Computed values

| formula | symmetry | case | functional | remark | result | measured |
|---|---|---|---|---|---|---|
| PbSe₂Sn | R3̄m, #166 | under biaxial strain of -1.2% in the (101̄0) plane | PBEsol | - | theoretical bandgap 0.00 eV | - |
| CrInO₃ | R3c, #161 | under biaxial strain of +2% in the (101̄0) plane | r2SCAN+rVV10 | - | net magnetization 0.60 Bohr magnetons per atom | - |
| Sr2CaF6 | Immm | at 15 GPa | PBEsol | doubtful | orientationally averaged effective hole mass (harmonic average) 2.280 m₀ | - |
| CGeSi₂ | P4̄m2, #115 | uniaxial [100] strain of -3% | LDA | - | D(E) averaged from about 0.2 eV below to about 0.2 eV above E_F 0.178 states/eV per atom; mean Fermi velocity ⟨v_F⟩ 7.004 10⁵ m/s | - |
| Mo₃N₄W | P6̄m2, #187 | under biaxial strain of -3% in the (0001) plane | MACE-MPA-0 (machine-learned potential) | - | strain energy per atom 55.02 meV atom⁻¹; mean in-plane normal stress in the tension-positive convention -31.56 GPa | - |
| hexagonal Na3Sb | P63/mmc | - | HSE06 | - | theoretical bandgap 1.03 eV | band gap 1.1 eV (hexagonal, Na3As type, n-type) |
| TaTi | Pmmn, #59 | - | r2SCAN | - | volume 17.8 Å³ per atom | - |
| Ge₃Se₄Sn | Pm, #6 | uniaxial [010] strain of -3.6% | rev-vdW-DF2 | - | longest Ge bond length in the first coordination shell 2.631 angstrom; mean ε_trans 1.635 % | - |
| orthorhombic CaCl₂ | Pnnm, #58 | under biaxial strain of +2.4% in the (010) plane | PBEsol | - | relative permittivity ε_r (electronic contribution, averaged over directions) 2.776; long-wavelength index of refraction (isotropic average) 1.666 | unstrained CaCl2 (Pnnm): refractive index 1.52 (at 589 nm, 298 K) |
| Ba₃Mn₄O₁₂Sr | P3̄m1, #164 | - | HSE06 | not the ground state | maximum spin magnetic moment on a single atom 3.021 Bohr magnetons | - |
| InGa5N6 | Cm | +3% uniaxial strain along [001], other dimensions held | GLLB-SC | - | theoretical bandgap 1.90 eV | - |
| WReS4 | Cm | -1.5% biaxial strain in the (100) plane | r2SCAN+D3(BJ) | - | volume 17.5 Å³ per atom | - |
| Te₄TiZr | P3̄m1, #164 | - | LDA | - | E_f -0.80 eV per atom | - |
| IrO₄Ta | Pmmm, #47 | - | r2SCAN | doubtful: the average over energy may be far from the value at the Fermi level itself, and can even change the other way | D(E) averaged from about 0.4 eV below to about 0.4 eV above E_F 0.347 states/eV per atom | - |
| MoPt₄Si₆Zr | Pm, #6 | uniaxial [001] strain of -0.75% | PBEsol | - | volume 15.2 Å³ per atom | - |
| L11 PtCo | R-3m | - | revTPSS | not the ground state | volume 13.1 Å³ per atom | PtCo (P4/mmm): volume 13.34 Å³/atom (diffraction) |